We ran DFT-PBEsol on zinc-blende BeSe in F-43m, no. 216 (10 GPa) (remark: without LO-TO splitting) and found that its ω<sub>max</sub>(Γ) is 586 cm⁻¹. In experiments on BeSe (F-43m), the highest zone-centre phonon is 501 cm⁻¹ (film, Raman scattering).

We ran PET-MAD-S 1.6 (machine-learned potential) on NbHfGe<sub>2</sub> in P4/mmm, no. 123 (remark: without LO-TO splitting) and found that its ω<sub>max</sub>(Γ) is 254 cm⁻¹.

We ran DFT (r2SCAN) on NiB in Cmcm (+3% biaxial strain in the (001) plane, other dimensions held) (remark: without LO-TO splitting) and found that its ω<sub>max</sub>(Γ) is 764 cm⁻¹.

When rock-salt BaO in Fm-3m (at 6 GPa) is calculated with PET-OMAD-S (machine-learned potential) (remark: without LO-TO splitting), the ω<sub>max</sub>(Γ) is 123 cm⁻¹. In the lab, BaO (Fm-3m) at ambient pressure shows a highest zone-centre phonon of 146 cm⁻¹ (infrared TO mode).

We ran DFT-PBEsol on TiSi<sub>2</sub>C<sub>3</sub> in I-4m2, no. 119 (remark: without LO-TO splitting) and found that its ω<sub>max</sub>(Γ) is 823 cm⁻¹.

We ran DFT-PBEsol on MgCdSe2 in P-4m2 (remark: without LO-TO splitting) and found that its ω<sub>max</sub>(Γ) is 281 cm⁻¹.

When rock-salt MgO (3 GPa) is calculated with DFT-PBEsol (remark: without LO-TO splitting), the ω<sub>max</sub>(Γ) is 403 cm⁻¹. Experiment gives MgO (rocksalt, Fm-3m) at ambient pressure a highest zone-centre phonon of 401 cm⁻¹ (powder, IR absorption).

When full-Heusler Ga<sub>2</sub>IrLi (9 GPa) is calculated with PET-OMAD-S (machine-learned potential) (remark: without LO-TO splitting), the ω<sub>max</sub>(Γ) is 405 cm⁻¹.

We ran DFT (r2SCAN) on WMoAgAl5 in No. 123 (remark: without LO-TO splitting) and found that its ω<sub>max</sub>(Γ) is 363 cm⁻¹.

When antifluorite Li<sub>2</sub>S (ε<sub>biax</sub> = +1.5% in the (110) plane) is calculated with DFT-PBEsol (remark: without LO-TO splitting), the ω<sub>max</sub>(Γ) is 382 cm⁻¹. Experiment gives unstrained Li2S (Fm-3m) a highest zone-centre phonon of 373 cm⁻¹ (powder, Raman spectroscopy).

When Mo<sub>2</sub>TaCN<sub>2</sub> in P-6m2, no. 187 is calculated with PET-MAD-S 1.6 (machine-learned potential) (remark: without LO-TO splitting), the ω<sub>max</sub>(Γ) is 631 cm⁻¹.

We ran DFT-PBEsol on zinc-blende SiGe in F-43m (-1.6% biaxial strain in the (001) plane) (remark: without LO-TO splitting) and found that its ω<sub>max</sub>(Γ) is 420 cm⁻¹. Experiment gives Si0.5Ge0.5 (diamond-type random alloy, Fd-3m) a highest zone-centre phonon of 490 cm⁻¹ (film, 300 K, Raman scattering).

When Mg<sub>3</sub>Sb<sub>2</sub> in P-3m1, no. 164 is calculated with PET-OMAD-S (machine-learned potential) (remark: without LO-TO splitting), the ω<sub>max</sub>(Γ) is 243 cm⁻¹.

We ran DFT-PBEsol on O3-ScNaO<sub>2</sub> in R-3m, no. 166 (8 GPa) (remark: doubtful; without LO-TO splitting) and found that its ω<sub>max</sub>(Γ) is 559 cm⁻¹.

We ran DFT-PBEsol on hexagonal NbB<sub>2</sub> (+1% [0001] uniaxial strain, lateral dimensions fixed) (remark: without LO-TO splitting) and found that its ω<sub>max</sub>(Γ) is 814 cm⁻¹.

We ran DFT-PBEsol on AlCu<sub>2</sub>Ag in P-6m2, no. 187 (remark: without LO-TO splitting) and found that its ω<sub>max</sub>(Γ) is 281 cm⁻¹.

When CsCl-type RuHf is calculated with PET-OMAD-S (machine-learned potential) (remark: without LO-TO splitting), the ω<sub>max</sub>(Γ) is 159 cm⁻¹.

When half-Heusler RuNbSb is calculated with PET-OMAD-S (machine-learned potential) (remark: without LO-TO splitting), the ω<sub>max</sub>(Γ) is 219 cm⁻¹.

When Li<sub>2</sub>CN<sub>2</sub> in I4/mmm, no. 139 (+1.8% shear deformation between [100] and [001]) is calculated with DFT-PBEsol (remark: without LO-TO splitting), the ω<sub>max</sub>(Γ) is 2062 cm⁻¹. In experiments on unstrained Li2CN2 (I4/mmm), the highest zone-centre phonon is 2035 cm⁻¹ (powder, diffuse-reflectance FTIR).

We ran PET-OMAD-S (machine-learned potential) on WSiAs in P4/nmm, no. 129 (remark: without LO-TO splitting) and found that its ω<sub>max</sub>(Γ) is 458 cm⁻¹.

We ran DFT-PBEsol on CsCl-type AlRu (2.5 GPa) (remark: without LO-TO splitting) and found that its ω<sub>max</sub>(Γ) is 329 cm⁻¹.

When Sc<sub>3</sub>BSn in Pm-3m, no. 221 is calculated with PET-OMAD-S (machine-learned potential) (remark: without LO-TO splitting), the ω<sub>max</sub>(Γ) is 481 cm⁻¹.

When NiCuAl2 in P4/mmm is calculated with DFT-PBE (remark: without LO-TO splitting), the ω<sub>max</sub>(Γ) is 339 cm⁻¹.

When rock-salt TaC (ε<sub>biax</sub> = +0.5% in the (001) plane) is calculated with DFT (r2SCAN) (remark: without LO-TO splitting), the ω<sub>max</sub>(Γ) is 546 cm⁻¹.